How well do first-principles methods describe CuC10N2H6I4Br2 (P-1)?

### Volume
| source | value | notes |
|---|---|---|
| rVV10 | 17.52 Å³/atom | calculated |
| r²SCAN+D3(BJ) | 17.76 Å³/atom | calculated |
| r²SCAN+rVV10 | 17.5 Å³/atom | calculated |
| measured | 18.18 Å³/atom | 293 K, diffraction |